First-principles data

- HfFePb2O6 [Fm-3m]: r2SCAN meta-GGA density 9.750 g/cm³, mean distance to the nearest neighbour 2.123 Å, lattice constant a 7.976 Å, mean distance from the Hf site to its 6 nearest neighbours 2.055 Å
- Sc4BiS3 [I4/mmm], uniaxial strain ∥ [110]: +2%: r2SCAN meta-GGA mean transverse strain -0.587 %
- CuPdAgIn [Pmm2]: DFT (PBEsol) (remark: doubtful) refractive index at 589 nm 1.735
- RbLiCrO4 [P6_3]: HSE06 hybrid DFT calculated smallest direct gap 4.620 eV, shear modulus (Hill average) 15.92 GPa, Young's modulus (Hill average) 40.44 GPa, elastic constant C11 45.08 GPa, elastic constant C12 18.67 GPa, elastic constant C13 19.02 GPa
- Cs4SrCaMg2Bi4 [P1]: SevenNet-0 (machine-learned potential) (remark: doubtful: it relaxed to a cell whose proportions differ from the given one's by over 8%) transverse speed of sound in a polycrystal 1.257 km/s, elastic Debye temperature 117.7 K
- BaAgBiTe3 [P21/m]: DFT (PBEsol) mean electron mass 0.21 m_e
- AcLaTl2Te3Se [C2/m], -1% biaxial strain in the (001) plane: PET-OMat-S (machine-learned potential) volume 38.2 Å³/atom
- C10H12N2 [Cc], at 0.5 GPa: r2SCAN+D3(BJ) lattice constant a 4.899 Å, lattice constant b 16.38 Å, lattice constant c 9.942 Å, density 1.340 g/cm³, mean distance to the nearest neighbour 1.127 Å, shortest distance from H to its first shell of neighbours 1.034 Å; vs expt.: C10H12N2 (Cc): a = 5.113, b = 16.402, c = 10.171 Å (single crystal, 100 K, single-crystal X-ray diffraction, on the paper's own axes)
- K4Na2SbBi [P-6m2], -2.4% uniaxial strain along [1-100]: rVV10 (remark: doubtful: the gap is so narrow that the bands may be crossed or inverted) calculated band gap 0.04 eV
- Cd2Si [Fm-3m]: LAK calculated band gap 0.00 eV
- Ni2RhAl3 [P3m1]: r2SCAN meta-GGA elastic constant C33 351.0 GPa, elastic constant C44 64.50 GPa, Poisson's ratio (Hill average) 0.299, longitudinal speed of sound in a polycrystal 6.331 km/s, transverse speed of sound in a polycrystal 3.390 km/s, elastic Debye temperature 478.4 K
- MgPdAu6 [I4/mmm], -2.4% biaxial strain in the (001) plane: PET-OMat-S (machine-learned potential) energy relative to the unstrained cell 6.490 meV/atom, mean in-plane stress, positive in tension -2.744 GPa